{"compound": "TaSiC2", "space_group": "P3m1", "method": "PET-OMat-S (machine-learned potential)", "lowest optical phonon at the zone centre (negative if imaginary) [cm⁻¹]": 45.71}
{"compound": "WMn", "space_group": "#221", "method": "PBEsol", "remark": "not the ground state", "density of states within about 0.2 eV of the Fermi level [states/eV per atom]": 1.503, "mean Fermi velocity [10⁵ m/s]": 2.892, "spin polarisation near the Fermi level [%]": 52.86, "largest spin moment on one atom [μB]": 0.591, "energy relative to the Cmm2 structure [meV/atom]": -31.74}
{"compound": "SrZrO3", "space_group": "P4mm", "method": "PBE", "volume [Å³ per atom]": 14.5, "experimental value": "SrZrO3 (Pnma): volume 13.79 Å³/atom (diffraction)"}
{"compound": "SnSSe", "space_group": "#10", "method": "PBE+D3", "computed smallest direct gap [eV]": 0.953}
{"compound": "Fe2CoNi5", "space_group": "#47", "method": "r2SCAN", "density of states within about 0.2 eV of the Fermi level [states/eV per atom]": 0.397, "spin polarisation near the Fermi level [%]": -35.86, "largest spin moment on one atom [μB]": 3.086}
{"compound": "Nb2C", "space_group": "#164", "system": "+0.8% biaxial strain in the (0001) plane", "method": "MACE-MPA-0 (machine-learned potential)", "volume [Å³ per atom]": 14.2}
{"compound": "TaNb2C3", "space_group": "#71", "system": "-2.25% uniaxial strain along [001]", "method": "LDA", "density of states within about 0.2 eV of the Fermi level [states/eV per atom]": 0.340}
{"compound": "TiO2 (anatase)", "system": "+1.2% biaxial strain in the (001) plane", "method": "GFN1-xTB (tight binding)", "remark": "doubtful", "hole mass (harmonic mean over directions) [m_e]": 1.282, "experimental value": "unstrained TiO2 (anatase, I41/amd): hole mass 0.8 m_e"}
{"compound": "cubic SrSi2", "system": "-4.5% biaxial strain in the (111) plane, other dimensions held", "method": "PBEsol", "lowest optical phonon at the zone centre (negative if imaginary) [cm⁻¹]": 65.59}
{"compound": "Sn2SSe2Te", "space_group": "#156", "system": "at 6 GPa", "method": "LDA", "density of states within about 0.2 eV of the Fermi level [states/eV per atom]": 0.515}
{"compound": "antiperovskite Cr3GaN", "space_group": "#221", "method": "PET-OMat-S (machine-learned potential)", "volume [Å³ per atom]": 11.2}
{"compound": "Pb4SSe3", "space_group": "#25", "method": "GLLB-SC", "remark": "doubtful", "hole mass (harmonic mean over directions) [m_e]": 0.160}